orthorhombic tantalum titanium silicide TaTiSi2 (Cmmm), +1.6% biaxial strain in the (010) plane by r2SCAN (remark: without LO-TO splitting) -> highest-frequency Γ mode without LO–TO splitting 357 cm-1
TaCu2 (Fd-3m) by PBEsol (remark: doubtful: it includes the strain energy of another functional's geometry) -> ΔE_f 0.15 eV per atom
tetragonal Os-Ga compound OsGa3 (P4_2/mnm) by LDA (remark: doubtful) -> electron effective mass m* 0.58 m₀
low cristobalite (silica), +2% uniaxial strain along [110] by PET-OMat-S (machine-learned potential) -> average volume per atom 15.7 Å^3/atom [experimental value: unstrained SiO2 (P41212): volume = 14.35 Å³/atom (diffraction)]
rhombohedral BaNi2V2O8 (barium nickel vanadate) (R-3) by PBEsol -> theoretical density 5.055 g/cc, mean NN distance 1.852 Å, length of lattice vector a 4.941 Å, lattice parameter c 22.59 Å, mean distance between the vanadium site and the 4 closest atoms 1.730 Å [experimental value: a = 5.037, c = 22.33 Å (diffraction)]
cubic PbTiO3 (Pm-3m) by LDA -> incompressibility 206 GPa [experimental value: PbTiO3 (tetragonal perovskite, P4mm): bulk modulus = 82.4 GPa (powder, 298 K, Birch-Murnaghan fit, K0' fixed at 4, diamond-anvil X-ray diffraction)]
trigonal tin platinum sulfide SnPtS4 (P3m1), -1.6% uniaxial strain along [11-20] by PBE+D3(BJ) -> average volume per atom 20.4 Å^3/atom
orthorhombic AlNbO4 (aluminum niobate) (Imm2), +3% biaxial strain in the (001) plane, other dimensions held by PBEsol -> energy difference ΔE with respect to the unstrained lattice 25.18 meV per atom, mean biaxial stress (tension positive) 7.465 GPa
rhombohedral ordered Sc0.5Al0.5N (R-3m) by PBE -> lowest optical phonon frequency at Γ (imaginary shown as negative) 205.2 cm-1
SSeZr, sheet by GFN1-xTB (tight binding) -> electron effective mass m* 1.09 m₀
monoclinic ordered Al0.25Ga0.75N (Pm) by PET-MAD-S 1.6 (machine-learned potential) -> average volume per atom 11.1 Å^3/atom
beta-cobalt by PBEsol -> incompressibility 239 GPa [experimental value: bulk modulus = 187 GPa (fcc)]
CoBr2 (cobalt bromide), sheet, +1.6% uniaxial strain along a shortest lattice vector by WC -> theoretical electronic band gap 0.00 eV
rhombohedral gallium aluminum oxide GaAlO3 (R3), +2% biaxial strain in the (0001) plane by PET-OMat-S (machine-learned potential) -> energy difference ΔE with respect to the unstrained lattice 10.88 meV per atom, mean biaxial stress (tension positive) 8.603 GPa
HfWS2Se2, sheet, on the lattice of HfZrS2Se2 by PBE -> mean density of states in a window of roughly ±0.2 eV centred on E_F 0.760 states/eV per atom
MnFe5 (P-3m1), +0.75% biaxial strain in the (0001) plane by PBEsol -> net spin moment 1.91 Bohr magnetons per atom